{"formula": "Pd3Au2Zn4", "sg": "C2/m", "xc": "r²SCAN", "bulk modulus B0 [GPa]": 150}
{"formula": "langasite-type La3Ga5GeO14", "xc": "r²SCAN", "bulk modulus B0 [GPa]": 147}
{"formula": "CaVNiAs2", "sg": "I-4m2", "xc": "r²SCAN", "bulk modulus B0 [GPa]": 72}
{"formula": "Zn2TiWO6", "sg": "R3", "xc": "r2SCAN+U", "bulk modulus B0 [GPa]": 215}
{"formula": "CaIn2O4", "sg": "Fd-3m", "xc": "r²SCAN", "bulk modulus B0 [GPa]": 137}
{"formula": "Ti4WGa3", "sg": "I4/mmm", "xc": "r²SCAN", "bulk modulus B0 [GPa]": 147}
{"formula": "stannite Cu2ZnSiTe4", "sg": "I-42m", "xc": "r2SCAN+rVV10", "bulk modulus B0 [GPa]": 60}
{"formula": "Sr4GeP4", "sg": "P-43n", "xc": "r2SCAN+rVV10", "bulk modulus B0 [GPa]": 53}
{"formula": "BaMg2AgAu", "sg": "I4mm", "xc": "r²SCAN", "bulk modulus B0 [GPa]": 44}
{"formula": "orthorhombic CrVO4", "sg": "Cmcm", "xc": "r2SCAN+U", "bulk modulus B0 [GPa]": 109, "measured": "bulk modulus = 63 GPa (orthorhombic CrVO4-type (phase III), 300 K, high-pressure powder XRD)"}
{"formula": "Ca2Mg12In7", "sg": "P-3", "xc": "r²SCAN", "bulk modulus B0 [GPa]": 42}
{"formula": "La2YTaO7", "sg": "Cmcm", "xc": "r²SCAN", "bulk modulus B0 [GPa]": 151}